Relaxed structures from a DFT study of interstitial Ni in MgAl2O4 (Fd-3m)

They can include metastable forms and reference structures, such as a clean host or a free molecule. Learned potentials proposed many of the starting structures, and made any amorphous part.

A periodic cell (Al52Mg26NiO104, charge +3, atomic moments summing to 1 μB), relaxed in r2SCAN with forces of up to 0.10 eV/Å left:
183
Lattice="12.1271 4.0424 0 4.0424 0 12.1271 0 -12.1271 4.0424" pbc="T T T"
O 1.943 -2.129 1.914
O 9.985 -2.139 1.91
O 4.171 0.123 1.903
O 12.269 0.119 1.928
Mg 8.482 1.868 1.861
Al 2.046 -4.046 2.027
Al 8.099 -2.044 2.044
O 8.007 -0.054 1.977
Al 6.013 -0.016 2.037
Al 12.164 2.025 2.023
O 3.958 -4.165 2.138
O 6.198 -1.891 2.123
O 10.295 2.17 2.166
Mg 7.075 -5.05 3.029
Mg 3.033 -1.005 3.037
Mg 11.111 -0.987 3.01
O 6.221 -8.226 3.949
O 3.948 -5.963 3.933
O 12.003 -5.951 3.936
O 2.156 -4.163 3.93
O 10.191 -4.153 3.927
O 8 -1.865 3.906
O 6.222 -0.086 3.905
O 12.06 2.141 3.949
Al 8.106 -8.016 4.036
Al 2.028 -6.068 4.035
Al 10.111 -6.054 4.045
Al 4.054 -4.051 4.041
Al 12.124 -4.04 4.031
Al 6.059 -2.027 4.048
O 8.197 1.917 3.995
O 5.975 -3.923 4.148
O 4.168 -2.122 4.146
O 12.229 -2.133 4.131
Al 8.1 -0.002 4.12
O 9.982 0.128 4.149
Al 10.191 2.048 4.071
O 4.171 -10.224 4.164
O 1.91 -7.979 4.154
O 9.988 -7.973 4.165
O 8.18 -6.177 4.181
O 1.938 0.117 4.168
Mg 1.029 -11.102 5.039
Mg 5.054 -7.075 5.047
Mg 13.177 1.004 5.026
Mg 9.086 -3.037 5.054
Mg 5.043 0.999 5.072
O 4.161 -3.935 5.95
O 12.224 -3.935 5.945
O 5.968 -2.123 5.938
O 9.976 1.92 5.939
O 6.052 -10.218 5.955
O 8.196 -8.139 5.956
O 1.901 -6.172 5.951
O 9.968 -6.196 5.964
Al 12.123 -2.043 6.025
O 8.184 0.144 5.958
Al 4.029 -10.089 6.082
Al 2.017 -8.083 6.06
Al 10.194 -8.053 6.084
Al 8.073 -6.055 6.085
Al 6.063 -4.047 6.061
Al 4.049 -2.03 6.069
O 12.01 -0.11 6.119
Al 2.03 -0.011 6.074
Al 10.101 0.002 6.051
O 2.144 -9.994 6.177
O 3.951 -8.196 6.185
O 12.064 -8.17 6.185
O 6.177 -5.98 6.183
O 7.967 -4.164 6.165
O 2.13 -1.938 6.194
O 10.204 -1.9 6.155
O 3.935 -0.128 6.188
Mg 11.129 -5.078 7.063
Mg 3.023 -5.048 7.067
Mg 7.055 -1.004 7.08
Mg 6.886 -8.958 7.214
Al 12.126 -0.026 7.946
O 3.955 -9.988 7.979
O 2.125 -8.195 7.974
O 10.248 -8.176 7.995
O 7.957 -5.985 7.968
O 6.166 -4.156 7.966
Al 10.076 -2.063 8.031
O 3.93 -1.938 7.984
O 12.004 -1.902 7.974
O 10.234 -0.118 7.983
Al 2.03 -10.106 8.097
Al 3.998 -8.054 8.121
Al 12.165 -8.08 8.097
Al 6.031 -6.03 8.114
Al 8.07 -4.061 8.071
Al 4.038 -0.013 8.1
Al 14.163 2.007 8.092
O 12.25 -6.174 8.204
O 4.12 -6.14 8.222
O 9.98 -3.975 8.156
O 8.171 -2.149 8.158
O 5.949 0.11 8.202
O 13.978 0.07 8.236
O 12.204 1.832 8.234
O 5.87 -7.9 8.28
Mg 9.099 -7.072 9.1
Mg 5.067 -3.036 9.104
Mg 13.143 -3.03 9.095
Mg 9.091 1.021 9.082
O 9.921 -2.226 9.897
O 4.12 -7.956 10.038
O 12.25 -7.99 10.006
O 5.936 -6.151 10.03
O 14.04 -6.176 10.011
O 8.17 -3.971 9.975
O 4.138 0.097 10.008
O 14.029 1.892 9.995
Al 8.075 -10.077 10.129
Al 4.045 -6.054 10.128
Al 12.135 -6.088 10.097
Al 10.08 -4.099 10.07
Al 8.041 -2.055 10.071
Al 6.054 -0.003 10.107
Al 14.217 -0.009 10.113
Al 12.142 2.033 10.095
O 6.178 -9.988 10.201
O 7.967 -8.195 10.208
Al 6.034 -8.059 10.155
O 10.225 -5.97 10.224
O 3.944 -4.14 10.242
O 12.01 -4.141 10.231
O 6.177 -1.912 10.221
O 14.26 -1.909 10.231
O 8.002 -0.119 10.213
O 10.242 2.11 10.236
O 12.259 0.105 10.332
Mg 10.87 -1.169 10.998
Mg 3.017 -9.098 11.137
Mg 11.128 -9.112 11.116
Mg 7.077 -5.063 11.142
Mg 15.153 3.005 11.144
O 7.972 -9.994 12.017
O 6.175 -8.199 12.034
O 14.247 -8.226 12.026
O 12.018 -5.993 12.02
O 3.943 -5.939 12.045
O 10.234 -4.139 12.009
O 8.014 -1.91 12.005
O 6.19 -0.11 12.017
O 14.271 -0.119 12.028
Al 6.053 -10.11 12.138
Al 8.085 -8.092 12.14
Al 10.103 -6.092 12.128
Al 12.12 -4.153 12.114
Al 6.079 -2.026 12.136
Al 14.212 -2.03 12.134
Al 8.058 -0.011 12.112
O 12.039 1.992 12.076
O 4.141 -10.224 12.244
O 10.01 -8.004 12.245
O 8.213 -6.188 12.246
Al 4.07 -4.017 12.165
O 5.975 -3.927 12.249
O 13.98 -3.9 12.222
O 4.18 -2.124 12.249
O 12.248 -1.859 12.248
O 10.066 0.105 12.237
Ni 12.356 0.1 12.235
Mg 13.151 -7.101 13.144
Mg 5.064 -7.074 13.158
Mg 9.095 -3.048 13.152
O 5.948 -10.225 14.049
O 10.025 -6.195 14.042
O 12.204 -3.902 13.988
Al 10.107 -8.094 14.143
O 8.216 -7.993 14.056
Al 4.033 -10.118 14.151
O 3.915 -8.201 14.247
Al 8.096 -6.073 14.159
Al 14.149 -4.043 14.152
O 12.045 -8.233 14.298
O 6.194 -5.96 14.259
O 14.228 -5.946 14.258
Mg 7.064 -9.099 15.16
Al 10.058 -10.092 16.154

A periodic cell (Al24Mg12NiO48, charge -2), relaxed in r2SCAN with forces of up to 0.12 eV/Å left:
85
Lattice="-8.0847 -4.0424 4.0424 -4.0424 4.0424 8.0847 -4.0424 8.0847 -4.0424" pbc="T T T"
Al -3.921 6.015 -1.972
O -5.915 6.101 -1.837
Al -6.194 7.947 -1.82
Al -2.397 2.234 -0.182
O -9.952 3.914 -0.169
O -4.222 1.984 0.045
Al -8.104 4.052 -0.012
O -4.142 6.023 0.008
O -5.92 7.885 0.004
O -7.999 5.975 0.114
Al -6.021 5.999 0.098
O -6.248 4.148 0.172
Mg -7.041 1.064 0.968
Ni -0.958 1.135 0.953
Mg -7.085 9.111 1.012
Mg -10.922 4.982 1.101
O -2.514 2.744 1.649
O -10.046 1.819 1.794
O -3.961 0.173 1.888
O -8.071 4.169 1.934
Al -4.162 2.157 1.991
O -6.26 5.958 1.97
O -8.065 -0.107 2.067
Al -6.196 4.067 2.124
Al -8.106 6.099 2.056
O -8.19 8.004 2.15
O -6.028 2.169 2.18
O -4.394 4.09 2.225
O -9.951 6.226 2.19
O -11.579 3.66 2.37
Mg -5.112 -0.996 3.034
Mg -5.023 7.007 3.015
Mg -9.217 3.018 3.054
O -9.924 -0.004 3.744
O -7.85 -1.836 3.852
O -4.16 2.157 3.918
Al -8.031 0.001 4.018
O -6.025 3.93 4.032
O -8.173 6.189 3.988
O -9.973 7.99 3.975
Al -8.053 8.091 4.046
Al -6.079 2.053 4.103
Al -12.032 3.989 4.066
Al -4.065 4.057 4.063
Al -10.088 6.065 4.088
O -6.141 8.188 4.058
O -6.109 0.18 4.187
O -7.979 1.918 4.153
O -11.997 5.937 4.178
O -7.946 9.982 4.161
O -10.139 4.187 4.272
Mg -11.124 9.118 5.032
Mg -11.054 0.762 5.162
Mg -7.089 5.029 5.199
O -3.9 4.155 5.944
O -7.92 8.186 5.942
O -7.953 0.133 5.955
O -6.158 1.942 6.012
O -12.014 4.132 5.971
O -10.243 5.977 5.981
Al -12.12 6.063 6.039
Al -6.061 0.041 6.098
Al -8.102 2.022 6.055
O -8.332 3.887 6.113
Al -10.141 4.014 6.085
O -14.02 6.172 6.139
O -5.899 6.289 6.076
O -10.026 2.068 6.188
O -12.204 7.981 6.153
Mg -9.097 -1.19 6.912
Mg -9.226 7.219 6.996
Mg -5.044 3.162 7.203
O -6.465 4.384 7.597
O -12.214 6.18 7.925
O -8.191 2.156 7.971
O -10.038 3.899 7.97
Al -8.17 4.081 8.01
Al -14.128 6.059 8.034
Al -10.093 1.968 8.061
O -10.193 0.059 8.163
O -11.992 1.901 8.215
O -10.131 1.879 9.936
Al -13.999 4.07 9.98
Al -10.079 -0.011 10.057
Al -12.054 2.031 10.115

A periodic cell (Al24Mg12NiO48, charge -2), relaxed in r2SCAN with forces of up to 0.16 eV/Å left:
85
Lattice="-8.0847 -4.0424 4.0424 -4.0424 4.0424 8.0847 -4.0424 8.0847 -4.0424" pbc="T T T"
Al -4.022 6.052 -2.085
O -5.912 6.123 -1.982
O -4.091 6.147 -0.179
O -5.84 7.872 -0.245
Al -2.088 1.921 -0.076
O -9.933 4.004 -0.05
Al -8.027 4.075 0.024
Al -5.998 6.011 -0.04
O -3.973 1.866 0.106
O -6.116 4.11 0.097
O -7.897 5.951 0.12
Mg -11.135 5.143 0.963
Mg -7.116 1.017 1.109
Mg -6.437 9.055 1.055
O -2.055 1.801 1.747
Al -1.991 -0.064 1.912
O -3.914 0.066 1.896
O -10.217 1.935 1.916
O -7.913 4.156 1.937
O -6.004 5.824 1.87
O -12.178 3.914 2.049
Al -5.987 3.982 2.045
Al -7.974 6.092 2.015
O -8.307 -0.117 2.134
Al -3.951 1.95 2.109
O -9.961 6.204 2.118
O -5.918 2.091 2.2
O -4.105 3.864 2.163
O -7.479 7.837 2.216
Mg -9.144 3.097 2.998
Mg -5.11 7.067 3.043
Mg -5.05 -0.863 3.207
O -3.288 2.228 3.828
O -8.329 -1.968 3.893
O -10.148 -0.154 3.895
Al -12.088 4.032 3.947
O -8.191 6.154 3.934
O -9.982 7.985 3.88
O -5.918 3.879 3.965
Al -10.101 6.104 4.004
Al -8.008 8.106 3.955
O -6.573 -0.064 4.101
Al -8.317 -0.044 4.055
Al -6.267 1.97 4.129
Al -3.956 3.95 4.11
O -10.252 4.194 4.141
O -12.074 5.982 4.128
O -7.928 10.008 4.121
O -8.177 1.911 4.157
O -6.073 8.253 4.219
Mg -7.112 4.971 5.047
Mg -11.145 9.149 4.953
Mg -11.18 0.988 5.065
Ni -4.537 1 5.082
O -12.122 4.214 5.918
O -10.248 5.993 5.923
O -7.983 8.188 5.89
Al -6.316 0.05 6.023
O -8.248 0.083 5.989
O -3.899 4.174 5.998
Al -6.108 8.072 6.043
Al -8.347 2.027 6.097
O -6.611 2.006 6.122
Al -10.21 4.093 6.081
O -6.03 6.142 6.132
Al -12.084 6.169 6.083
O -10.178 2.194 6.197
O -8.361 3.986 6.168
O -12.169 8.061 6.201
O -13.92 6.323 6.27
Mg -5.065 2.87 6.897
Mg -9.063 7.054 7.037
Mg -9.375 -1.077 7.139
O -8.35 2.188 8.018
O -10.106 3.99 7.989
O -12.174 6.228 8.018
Al -8.143 4.034 8.077
O -6.219 4.045 8.091
Al -14.102 6.112 8.12
O -12.064 1.915 8.236
Al -10.193 2.106 8.175
O -10.142 0.279 8.293
Al -12.174 2.023 10.123
O -10.248 2.017 10.098
Al -10.066 0.117 10.168

A periodic cell (Al24Mg12NiO48, charge +2, atomic moments summing to 2 μB), relaxed in r2SCAN:
85
Lattice="-8.0847 -4.0424 4.0424 -4.0424 4.0424 8.0847 -4.0424 8.0847 -4.0424" pbc="T T T"
Al -4.022 6.09 -1.994
Al -6.01 8.071 -2.028
O -5.96 6.198 -1.87
O -9.986 3.953 -0.057
O -4.199 6.245 -0.102
O -5.954 8.077 -0.083
Al -1.967 2.009 0.005
Al -6.05 6.058 0.028
O -3.886 1.907 0.139
Al -8.077 4.046 0.051
O -6.161 4.175 0.142
O -7.944 6.106 0.178
Mg -7.774 8.413 0.525
Mg -7.048 1.028 1.032
Mg -11.098 5.082 1.09
O -7.949 4.176 1.937
O -6.141 5.958 1.945
O -3.902 0.123 1.992
O -10.188 1.921 1.991
O -2.103 1.926 2.006
Al -4.044 2.035 1.999
Al -6.037 4.069 2.042
Al -10.069 0.033 2.069
O -4.046 3.947 2.145
Al -8.066 6.047 2.139
Al -10.073 8.079 2.144
O -8.145 -0.094 2.185
O -5.904 2.16 2.154
O -12.223 3.949 2.166
O -9.967 6.173 2.212
O -8.185 7.947 2.268
Mg -5.09 -1.115 2.934
Mg -9.05 3.052 3.069
Mg -5.059 7.117 3.059
O -4.04 2.149 3.94
O -5.906 3.947 3.949
O -8.131 -1.891 3.956
Al -7.967 0.012 4.046
O -8.17 6.162 4.024
O -9.967 7.975 4.022
O -9.929 -0.112 4.117
Al -6.029 2.065 4.07
Al -12.082 4.065 4.081
Al -4.045 4.087 4.087
Al -10.099 6.081 4.104
Al -8.05 8.085 4.127
O -5.957 0.138 4.182
O -7.892 1.916 4.158
O -10.191 4.146 4.2
O -12.04 5.947 4.234
Ni -14.034 6.08 4.161
O -6.143 8.208 4.225
O -7.942 9.999 4.218
Mg -11.199 1.129 4.974
Mg -7.027 5.061 5.109
Mg -11.11 9.085 5.091
O -7.842 0.146 5.93
O -6.102 1.936 5.975
O -11.963 4.129 6.002
O -3.919 4.169 5.972
O -10.196 5.96 6.007
O -7.931 8.219 6.049
Al -7.983 2.056 6.085
Al -10.077 4.064 6.094
Al -12.081 6.072 6.142
Al -14.133 8.086 6.135
O -9.928 1.983 6.206
O -8.175 3.923 6.194
O -13.992 6.203 6.169
O -5.92 6.213 6.226
O -12.221 8.021 6.254
Mg -9.598 -0.287 6.373
Mg -4.978 3.021 7.111
Mg -9.075 7.08 7.108
O -8.163 2.142 8.009
O -9.963 3.927 7.997
O -12.229 6.183 8.026
Al -10.082 2.048 8.108
Al -8.048 4.039 8.106
Al -14.136 6.061 8.122
O -10.194 0.044 8.207
O -11.989 1.922 8.199
O -6.135 4.168 8.225
O -10.223 1.873 9.964
Al -12.112 2.026 10.123

A periodic cell (Al52Mg26NiO104, charge +2, atomic moments summing to 2 μB), relaxed in r2SCAN with forces of up to 0.11 eV/Å left:
183
Lattice="12.1271 4.0424 0 4.0424 0 12.1271 0 -12.1271 4.0424" pbc="T T T"
Mg 9.102 1.007 1.021
O 1.892 -2.136 1.938
O 9.997 -2.145 1.917
O 4.169 0.11 1.931
O 12.217 0.111 1.93
Al 2.006 -4.051 2.041
Al 8.094 -2.028 2.02
Al 6.077 0.002 2.027
Al 12.122 2.017 2.037
O 3.925 -4.167 2.129
O 6.187 -1.912 2.131
O 7.992 -0.114 2.149
O 10.197 2.155 2.167
Mg 7.086 -5.064 3.032
Mg 3.041 -1.016 3.021
Mg 11.116 -1.028 3.037
O 3.928 -5.965 3.931
O 12.021 -5.971 3.936
O 2.114 -4.165 3.94
O 10.224 -4.17 3.931
O 6.179 -8.209 3.95
Al 2.019 -6.075 4.046
Al 10.113 -6.074 4.044
Al 4.025 -4.055 4.036
Al 12.138 -4.056 4.043
Al 6.044 -2.047 4.011
O 7.978 -1.915 3.95
O 6.188 -0.118 3.955
Al 8.081 -0.024 4.045
Al 10.12 1.998 4.03
O 12.013 2.136 3.951
Al 8.095 -8.09 4.062
O 5.94 -3.955 4.123
O 4.135 -2.148 4.131
O 1.956 0.125 4.145
O 4.165 -10.223 4.167
O 1.919 -7.987 4.153
O 10.003 -7.977 4.176
O 8.201 -6.175 4.165
O 12.23 -2.145 4.16
O 10 0.108 4.186
O 8.211 1.895 4.181
Mg 9.118 -3.041 5.042
Mg 1.009 -11.107 5.085
Mg 5.049 -7.079 5.051
Mg 5.06 1.019 5.052
Mg 13.133 1.017 5.078
O 4.128 -3.952 5.939
O 5.898 -2.183 5.892
O 5.971 -10.223 5.959
O 8.206 -7.963 5.991
O 1.913 -6.183 5.961
O 9.99 -6.172 5.986
Al 8.071 -6.037 6.043
Al 6.031 -4.063 6.031
O 12.243 -3.938 5.96
Al 4.015 -2.045 6.043
Al 10.149 -0.038 6.048
O 8.206 0.1 6.041
O 9.998 1.909 6.043
Al 8.058 2.016 6.039
Al 4.063 -10.101 6.069
Al 2.037 -8.089 6.067
Al 10.104 -8.071 6.078
Al 12.146 -2.038 6.067
Al 2.053 0.007 6.069
O 2.151 -9.992 6.181
O 3.949 -8.19 6.184
O 11.996 -8.18 6.209
O 6.16 -5.944 6.161
O 7.956 -4.106 6.163
O 2.137 -1.902 6.177
O 10.215 -1.917 6.206
O 3.973 -0.117 6.184
O 12.025 -0.13 6.193
Mg 6.974 -1.129 6.948
Mg 7.078 -9.109 7.074
Mg 3.033 -5.064 7.077
Mg 11.129 -5.047 7.08
O 7.92 -5.881 7.926
O 3.964 -9.98 7.98
O 2.149 -8.185 7.983
O 6.155 -4.107 7.959
O 3.956 -1.905 7.966
O 12.011 -1.911 7.997
O 10.214 -0.047 7.985
Al 2.06 -10.091 8.082
O 10.225 -8.201 8.14
Al 4.058 -8.078 8.088
Al 12.203 -8.069 8.07
Al 6.038 -6.035 8.074
Al 8.048 -4.001 8.063
Al 10.136 -2.056 8.107
Al 4.049 -0.019 8.085
Al 12.183 -0.016 8.108
Al 14.137 2.039 8.08
O 5.991 -7.962 8.207
O 4.163 -6.168 8.208
O 12.269 -6.156 8.187
O 9.964 -3.939 8.195
O 8.202 -2.002 8.217
O 6.122 0.113 8.214
O 14.058 0.12 8.195
O 12.198 1.885 8.228
Ni 10.21 2.018 8.182
Mg 8.376 0.294 8.563
Mg 8.959 -6.962 8.994
Mg 5.033 -3.029 9.116
Mg 13.154 -3.036 9.106
O 4.18 -7.972 10.007
O 12.321 -7.932 9.968
O 5.983 -6.168 10.001
O 14.086 -6.152 9.994
O 8.185 -3.941 9.979
O 9.986 -2.143 10.003
O 4.18 0.09 9.981
O 12.267 0.094 10.013
O 14.055 1.917 9.994
Al 6.071 -8.067 10.102
Al 4.05 -6.062 10.122
Al 12.201 -6.032 10.094
Al 10.101 -4.047 10.103
Al 14.163 -0.004 10.12
Al 12.168 2.02 10.145
O 6.201 -9.986 10.235
O 8.065 -8.196 10.228
O 10.226 -6.091 10.22
O 3.937 -4.158 10.235
O 11.994 -4.164 10.198
Al 8.069 -2.059 10.193
O 14.27 -1.917 10.222
Al 6.043 -0.02 10.189
O 10.253 2.152 10.174
O 6.161 -1.935 10.255
O 7.944 -0.16 10.31
Mg 10.566 -8.374 10.393
Mg 3.062 -9.09 11.132
Mg 7.067 -5.039 11.146
Mg 11.109 -0.999 11.11
Mg 15.165 3.037 11.125
O 8.063 -10 12.021
O 6.203 -8.202 12.021
O 14.277 -8.192 12.015
O 3.937 -5.962 12.028
O 12.018 -5.95 12.007
O 10.201 -4.168 11.993
O 14.26 -0.115 12.03
O 12.023 2.126 12.032
Al 6.049 -10.09 12.149
Al 4.035 -4.048 12.147
Al 12.134 -4.038 12.127
Al 14.15 -2.025 12.131
O 7.964 -1.941 12.069
O 6.159 -0.124 12.069
Al 10.104 1.996 12.116
O 4.187 -10.245 12.23
Al 8.066 -8.057 12.172
O 10.003 -8.046 12.236
O 8.219 -6.181 12.235
Al 10.122 -6.038 12.156
O 14.039 -3.941 12.232
O 12.233 -2.138 12.232
Al 6.048 -2.034 12.169
Al 8.094 -0.006 12.166
O 5.94 -3.937 12.263
O 4.135 -2.13 12.264
O 10.005 0.101 12.251
Mg 5.052 -7.079 13.148
Mg 13.128 -7.093 13.121
Mg 9.107 -3.048 13.162
O 5.966 -10.226 14.045
O 8.21 -7.969 14.046
O 10.01 -6.188 14.03
O 12.234 -3.941 14.033
Al 14.151 -4.059 14.145
Al 4.046 -10.117 14.157
Al 10.129 -8.076 14.203
Al 8.079 -6.063 14.165
O 3.938 -8.215 14.252
O 12.038 -8.182 14.289
O 6.17 -5.963 14.259
O 14.266 -5.975 14.252
Mg 7.102 -9.114 15.163

A periodic cell (Al24Mg12NiO48, charge +3, atomic moments summing to 1 μB), relaxed in r2SCAN with forces of up to 0.10 eV/Å left:
85
Lattice="-8.0847 -4.0424 4.0424 -4.0424 4.0424 8.0847 -4.0424 8.0847 -4.0424" pbc="T T T"
Al -6.009 8.085 -2.051
Al -4.028 6.097 -1.989
O -5.978 6.219 -1.837
O -4.233 6.267 -0.083
O -5.955 8.216 -0.083
Al -1.959 2.007 -0.012
O -9.985 3.954 -0.04
Al -6.056 5.99 0.035
O -3.886 1.906 0.12
Al -8.084 4.026 0.07
O -6.163 4.143 0.154
O -7.927 6.134 0.188
Mg -7.813 8.362 0.509
Mg -7.039 1.039 1.049
Mg -11.103 5.087 1.098
O -6.13 5.951 1.947
O -3.895 0.124 1.982
O -10.199 1.924 2.007
O -2.089 1.931 1.967
Al -4.02 2.031 1.976
O -7.939 4.177 1.95
Al -10.068 0.034 2.074
O -4.029 3.937 2.148
Al -6.023 4.059 2.056
Al -8.054 6.052 2.149
Al -10.074 8.083 2.15
O -8.133 -0.101 2.178
O -5.871 2.148 2.188
O -12.232 3.953 2.173
O -9.968 6.175 2.224
O -8.183 7.95 2.276
Mg -5.088 -1.125 2.912
Mg -9.069 3.068 3.073
Mg -5.054 7.116 3.069
O -8.117 -1.893 3.944
O -3.897 2.133 3.942
Al -7.973 0.005 4.038
O -5.874 3.915 3.963
O -8.151 6.163 4.034
O -9.974 7.977 4.029
O -9.929 -0.111 4.104
Al -6.075 2.053 4.075
Al -12.102 4.072 4.085
Al -4.025 4.076 4.089
Al -10.042 6.096 4.101
Al -8.043 8.097 4.132
O -5.934 0.146 4.175
O -7.912 1.915 4.15
O -10.226 4.189 4.187
O -12.186 5.966 4.25
Ni -14.069 6.078 4.16
O -6.142 8.211 4.234
O -7.951 10.004 4.23
Mg -11.211 1.129 4.957
Mg -7.009 5.049 5.111
Mg -11.118 9.091 5.1
O -7.84 0.143 5.921
O -6.102 1.938 5.964
O -11.971 4.138 6.002
O -3.905 4.166 5.967
O -10.233 5.979 5.972
Al -7.991 2.053 6.08
Al -10.09 4.079 6.087
O -7.939 8.227 6.058
O -9.936 1.968 6.209
O -8.192 3.923 6.174
Al -12.108 6.074 6.17
O -14.007 6.199 6.186
O -5.908 6.211 6.215
Al -14.129 8.077 6.157
Mg -9.607 -0.279 6.337
O -12.221 8.021 6.275
Mg -4.97 3.018 7.101
Mg -9.082 7.068 7.091
O -8.169 2.146 8
O -9.963 3.952 7.986
O -12.236 6.177 8.044
Al -10.074 2.098 8.096
Al -8.042 4.048 8.09
Al -14.146 6.059 8.146
O -10.162 -0.081 8.217
O -11.955 1.899 8.182
O -6.135 4.163 8.206
O -10.205 1.852 9.931
Al -12.104 2.021 10.118

A periodic cell (Al52Mg26NiO104, charge +3, atomic moments summing to 1 μB), relaxed in r2SCAN:
183
Lattice="12.1271 4.0424 0 4.0424 0 12.1271 0 -12.1271 4.0424" pbc="T T T"
Al 6.048 1.996 0.046
Mg 9.086 1.009 1.004
O 1.882 -2.128 1.934
O 9.994 -2.131 1.918
O 4.172 0.115 1.931
O 12.204 0.12 1.924
Al 1.996 -4.045 2.039
Al 8.095 -2.017 2.023
Al 6.074 0.003 2.041
Al 12.121 2.021 2.025
O 3.915 -4.158 2.129
O 6.188 -1.9 2.137
O 10.184 2.162 2.148
O 7.994 -0.095 2.164
Mg 7.084 -5.049 3.031
Mg 3.035 -1.012 3.017
Mg 11.115 -1.02 3.043
O 6.159 -8.238 3.917
O 3.922 -5.961 3.928
O 12.008 -5.976 3.934
O 2.105 -4.162 3.939
O 10.216 -4.172 3.927
O 12.001 2.134 3.948
Al 8.084 -8.088 4.044
Al 2.012 -6.074 4.045
Al 10.1 -6.07 4.034
Al 4.016 -4.051 4.034
Al 12.133 -4.057 4.042
Al 6.043 -2.044 4.012
O 7.983 -1.904 3.957
O 6.194 -0.105 3.971
Al 10.127 2.004 3.988
O 5.932 -3.949 4.121
O 4.131 -2.141 4.129
Al 8.082 -0.02 4.057
O 1.947 0.121 4.146
O 4.17 -10.218 4.167
O 1.914 -7.987 4.151
O 9.989 -7.986 4.155
O 8.184 -6.182 4.157
O 12.224 -2.147 4.161
O 10.007 0.135 4.212
O 8.241 1.908 4.22
Mg 5.038 -7.087 5.04
Mg 9.111 -3.048 5.04
Mg 1 -11.105 5.088
Mg 5.06 1.027 5.069
Mg 13.124 1.012 5.08
O 4.119 -3.948 5.939
O 5.891 -2.186 5.887
O 5.972 -10.219 5.979
Al 10.094 -8.069 6.045
O 8.195 -7.978 5.974
O 1.907 -6.186 5.963
O 9.977 -6.181 5.977
Al 8.057 -6.042 6.036
Al 6.023 -4.068 6.026
O 12.238 -3.945 5.958
Al 4.018 -2.043 6.03
Al 4.053 -10.103 6.082
Al 2.034 -8.092 6.066
Al 12.143 -2.05 6.065
Al 10.148 -0.06 6.064
O 8.215 0.107 6.07
Al 8.075 2.018 6.066
O 2.149 -9.996 6.184
O 3.949 -8.196 6.186
O 11.976 -8.178 6.212
O 6.148 -5.953 6.153
O 7.947 -4.114 6.157
O 2.133 -1.904 6.182
O 10.21 -1.929 6.206
O 3.967 -0.114 6.19
O 12.016 -0.139 6.199
O 10.022 1.905 6.184
Mg 6.96 -1.133 6.938
Mg 7.086 -9.109 7.094
Mg 3.024 -5.063 7.077
Mg 11.119 -5.054 7.073
O 7.909 -5.888 7.917
O 3.96 -9.983 7.99
O 2.149 -8.189 7.984
O 6.148 -4.114 7.953
O 3.967 -1.903 7.967
O 12.004 -1.925 7.999
O 10.201 -0.074 7.998
Al 2.052 -10.092 8.085
Al 4.054 -8.082 8.092
Al 12.194 -8.066 8.075
Al 6.031 -6.039 8.071
Al 8.039 -4.007 8.059
Al 10.128 -2.075 8.107
Al 4.032 -0.014 8.084
Al 12.153 -0.047 8.108
Al 14.196 2.038 8.065
O 10.217 -8.22 8.18
O 5.992 -7.97 8.221
O 4.157 -6.171 8.21
O 12.259 -6.156 8.189
O 9.953 -3.947 8.192
O 8.19 -1.999 8.214
O 6.151 0.138 8.215
O 14.021 0.152 8.176
O 12.049 1.871 8.222
Ni 10.175 2.018 8.162
Mg 8.346 0.245 8.538
Mg 8.945 -6.952 8.995
Mg 5.045 -3.033 9.118
Mg 13.151 -3.045 9.106
O 4.186 -7.976 10.018
O 12.316 -7.933 9.976
O 5.981 -6.169 10.007
O 14.08 -6.153 9.996
O 8.176 -3.939 9.975
O 9.979 -2.148 10
O 4.178 0.091 9.97
O 12.257 0.096 10.005
O 14.02 1.933 9.951
O 10.242 2.165 10.043
Al 2.044 -12.117 10.106
Al 6.074 -8.061 10.111
Al 4.044 -6.059 10.121
Al 12.197 -6.027 10.095
Al 10.093 -4.046 10.102
Al 14.149 -0.007 10.114
Al 12.152 2.02 10.13
O 8.075 -8.196 10.245
O 10.22 -6.088 10.22
O 11.987 -4.161 10.198
O 3.921 -4.147 10.221
Al 8.065 -2.058 10.194
O 14.263 -1.911 10.212
Al 6.045 -0.015 10.192
O 6.228 -9.995 10.277
O 6.159 -1.926 10.253
O 7.948 -0.152 10.309
Mg 10.547 -8.332 10.376
Mg 3.042 -9.079 11.13
Mg 7.059 -5.027 11.149
Mg 11.098 -1 11.108
Mg 15.156 3.035 11.104
O 6.22 -8.222 12.04
O 14.267 -8.204 12.017
O 3.931 -5.953 12.022
O 12.014 -5.936 12.007
O 10.196 -4.155 11.992
O 14.251 -0.101 12.016
O 11.983 2.113 11.999
O 8.204 -9.993 12.055
Al 4.027 -4.039 12.14
Al 12.129 -4.025 12.127
Al 14.144 -2.016 12.129
O 7.962 -1.935 12.069
O 6.154 -0.115 12.068
O 4.161 -10.247 12.228
Al 5.994 -10.087 12.164
Al 8.075 -8.031 12.178
O 10.011 -8.017 12.23
O 8.214 -6.166 12.237
Al 10.12 -6.013 12.156
O 14.033 -3.927 12.232
O 12.229 -2.123 12.234
Al 6.043 -2.026 12.166
Al 8.09 -0.005 12.165
O 5.928 -3.927 12.259
O 4.125 -2.119 12.254
O 10.006 0.115 12.253
Mg 5.045 -7.073 13.148
Mg 13.119 -7.087 13.115
Mg 9.104 -3.039 13.169
O 5.955 -10.219 14.042
O 8.211 -7.958 14.044
O 10.009 -6.171 14.029
O 12.231 -3.927 14.034
Al 14.145 -4.049 14.143
Al 4.028 -10.114 14.166
O 3.931 -8.215 14.249
Al 10.124 -8.045 14.178
Al 8.071 -6.049 14.166
O 14.255 -5.973 14.247
O 12.025 -8.184 14.278
O 6.163 -5.957 14.256
Mg 7.1 -9.107 15.161
